[CHGNet 0.3.0 (machine-learned potential)] LiRuSi₂O₆ [R3]: V/N = 9 A^3/atom
[MACE-MPA-0 (machine-learned potential)] Ba₂Pt₂Au₂BiAsP₂ [P4mm]: V/N = 23 A^3/atom
[DFT (PBEsol)] Cu₁₀AlSn [P6̄2m]: V/N = 12 A^3/atom
[DFT (PBEsol)] HfTiNi2Cu2In2 [P-4m2], P-4m2 order with 100% unlike pairs: V/N = 15 A^3/atom
[hybrid DFT (HSE06)] AgNi₂SbTe₄ [I4̄2m] (remark: doubtful: it relaxed to a cell whose proportions differ from the given one's by over 8%): V/N = 28 A^3/atom
[DFT (r2SCAN)] Ti₃MoRu₂ [P4/mmm]: V/N = 15 A^3/atom
[DFT (PBEsol)] Pb₃S₂Te [P3̄m1], P3m1 order with 17% unlike pairs: V/N = 28 A^3/atom
[DFT (PBEsol)] CaPbSn₂O₆ [Pmm2]: V/N = 13 A^3/atom
[rVV10] δ-Sb₂Te, -1.5% uniaxial strain along [11-20]: V/N = 34 A^3/atom
[GFN1-xTB (tight binding)] hexagonal BN, -3% biaxial strain in the (0001) plane: V/N = 9 A^3/atom [experiment: unstrained BN (P63/mmc): volume 9.04 Å³/atom (diffraction)]
[MACE-MPA-0 (machine-learned potential)] Ta₂Nb₃Pt [Cmmm]: V/N = 18 A^3/atom
[SCAN+rVV10] fcc Ar [Fm3̄m]: V/N = 33 A^3/atom
[DFT (PBEsol)] LuAu₃As₂ [C2/m], at 5 GPa: V/N = 19 A^3/atom
[DFT (PBEsol)] NbAuAl [P6₃/mmc]: V/N = 16 A^3/atom
[DFT (PBEsol)] La₂Au₆Al [P3̄m1], -0.8% uniaxial strain along [0001]: V/N = 21 A^3/atom
[r2SCAN+rVV10] NiAgCu₆ [P2/m], at 2.5 GPa: V/N = 12 A^3/atom
[spline MEAM (force field)] A15 W, -1.5% uniaxial strain along [110]: V/N = 16 A^3/atom [experiment: unstrained W (Pm-3n): volume 16.42 Å³/atom (diffraction)]
[DFT (PBEsol)] cubic TaN: V/N = 10 A^3/atom [experiment: TaN (P6/mmm): volume 11.31 Å³/atom (diffraction)]
[PET-MAD-S 1.6 (machine-learned potential)] NaSnF₂Cl [P2₁/m]: V/N = 19 A^3/atom
[DFT (PBEsol)] In₂GaYN₄ [Amm2]: V/N = 15 A^3/atom
[SevenNet-0 (machine-learned potential)] V₆Cu₃Ag [Amm2], -2% biaxial strain in the (100) plane (remark: doubtful: it relaxed to a cell whose proportions differ from the given one's by over 8%): V/N = 13 A^3/atom
[MACE-MPA-0 (machine-learned potential)] Zr₄LiC₂Bi [P6̄m2]: V/N = 19 A^3/atom
[hybrid DFT (HSE06)] Cs₂SH₂Br₄ [I4/mmm]: V/N = 34 A^3/atom
[BEEF-vdW] Ag₃TlGa₂Se₆ [C2/m]: V/N = 23 A^3/atom